Simulation summary

| compound | space group | case | functional | calculated bandgap energy [eV] | experiment |
|---|---|---|---|---|---|
| B1 magnesium telluride (110) | - | d_slab = 16.7 Å | DFT (r2SCAN) | 0.90 | bulk MgTe (phase not stated): band gap = 3.49 eV |
| ordered Ga0.75Al0.25N | No. 6 | - | rSCAN | 3.04 | Ga0.75Al0.25N (alloy, P63mc): band gap = 3.95 eV (film, 106 nm, 300 K, spectroscopic ellipsometry) |